DFT results

## CaSb2H2F14 (P21/c)
r2SCAN meta-GGA results
volume: 14.1 Å³ per atom
lab value: volume = 14.18 Å³/atom (diffraction)

## Zr2Mo2C3 (C2/m, no. 12)
r2SCAN meta-GGA results
density: 7.40 g/cm³
energy above competing phases: 6 meV/atom
cohesive energy: 7.12 eV/atom
states at Fermi level: 0.43 per eV per atom